First-principles data

DFT (PBEsol) run on hexagonal intermetallic LiPd (P-6m2) (remark: without LO-TO splitting) finished: highest zone-center phonon = 417 cm⁻¹
DFT (PBEsol) run on o-HfO2 (Pca21), -0.8% axial strain in the [010] direction (remark: without LO-TO splitting) finished: highest zone-center phonon = 743 cm⁻¹; vs expt.: unstrained HfO2 (monoclinic, P21/c): highest zone-centre phonon = 774 cm⁻¹ (highest Raman-active mode, Raman spectroscopy)
PET-OMat-S+D3(BJ) (machine-learned potential) run on GaS (gallium sulfide), 2D sheet (remark: without LO-TO splitting) finished: highest zone-center phonon = 354 cm⁻¹
PET-MAD-S 1.6 (machine-learned potential) run on orthorhombic K2S3 (potassium sulfide) (Cmc21) (remark: without LO-TO splitting) finished: highest zone-center phonon = 462 cm⁻¹
DFT (PBEsol) run on niccolite (NiAs) (remark: without LO-TO splitting) finished: highest zone-center phonon = 332 cm⁻¹
DFT (PBEsol) run on monoclinic CdZn3S4 (cadmium zinc sulfide) (Pm), under biaxial strain of -2.4% in the (100) plane, other dimensions fixed (remark: without LO-TO splitting) finished: highest zone-center phonon = 363 cm⁻¹
DFT (PBE) run on tetragonal HfZrB2 (hafnium zirconium boride) (P4/mmm) (remark: without LO-TO splitting) finished: highest zone-center phonon = 538 cm⁻¹
PET-MAD-S 1.6 (machine-learned potential) run on hexagonal TaNbC2 (tantalum niobium carbide) (P-6) (remark: without LO-TO splitting) finished: highest zone-center phonon = 780 cm⁻¹
PET-OMat-S (machine-learned potential) run on zinc-blende ZnS (F-43m), -1.5% biaxial strain in the (001) plane (remark: without LO-TO splitting) finished: highest zone-center phonon = 269 cm⁻¹; vs expt.: unstrained ZnS (F-43m): highest zone-centre phonon = 276.9 cm⁻¹ (inelastic neutron scattering at room temperature)
GFN1-xTB (tight binding) run on trigonal In3AlNAs3 (P3m1) (remark: without LO-TO splitting) finished: highest zone-center phonon = 551 cm⁻¹
PET-OMat-S (machine-learned potential) run on tetragonal SnSi2Ge3 (I-4m2), (001) in-plane biaxial strain of -0.75% (remark: without LO-TO splitting) finished: highest zone-center phonon = 375 cm⁻¹
SevenNet-l3i5 (machine-learned potential) run on rhombohedral CaRu2HfO6 (calcium ruthenium hafnium oxide) (R32) (remark: without LO-TO splitting) finished: highest zone-center phonon = 605 cm⁻¹
PET-OMat-S (machine-learned potential) run on Ta4VN5 (P-6m2) (remark: without LO-TO splitting) finished: highest zone-center phonon = 614 cm⁻¹
DFT (PBE) run on FeSe (iron selenide), 2D sheet, -2% uniaxial strain along the shortest lattice vector (remark: doubtful; without LO-TO splitting) finished: highest zone-center phonon = 335 cm⁻¹
r2SCAN meta-GGA run on monoclinic SnSi3 (tin silicide) (P21/m) (remark: without LO-TO splitting) finished: highest zone-center phonon = 475 cm⁻¹
DFT (PBEsol) run on rhombohedral In2NAs (R3m) (remark: without LO-TO splitting) finished: highest zone-center phonon = 468 cm⁻¹
PET-OMat-S (machine-learned potential) run on monoclinic Zn6S2Se3Te (Cm) (remark: without LO-TO splitting) finished: highest zone-center phonon = 299 cm⁻¹
SevenNet-0 (machine-learned potential) run on HfW2S3Se3, 2D sheet, +1% in-plane biaxial strain (remark: without LO-TO splitting) finished: highest zone-center phonon = 359 cm⁻¹
DFT (PBE) run on trigonal intermetallic Ru2Ni (P-3m1) (remark: without LO-TO splitting) finished: highest zone-center phonon = 243 cm⁻¹
SevenNet-l3i5 (machine-learned potential) run on orthorhombic BaPbZr2O6 (barium lead zirconium oxide) (Pmm2) (remark: without LO-TO splitting) finished: highest zone-center phonon = 671 cm⁻¹
rVV10 run on orthorhombic Sn5Ge3O8 (Imm2) (remark: without LO-TO splitting) finished: highest zone-center phonon = 517 cm⁻¹
MACE-MPA-0 (machine-learned potential) run on tetragonal CeTiO2S (P4/mmm) (remark: without LO-TO splitting) finished: highest zone-center phonon = 413 cm⁻¹
DFT (PBEsol) run on trigonal GeSi11 (P3m1) (remark: without LO-TO splitting) finished: highest zone-center phonon = 504 cm⁻¹
PBE+D3(BJ) run on rhombohedral Sc2Se3 (scandium selenide) (R-3m) (remark: without LO-TO splitting) finished: highest zone-center phonon = 293 cm⁻¹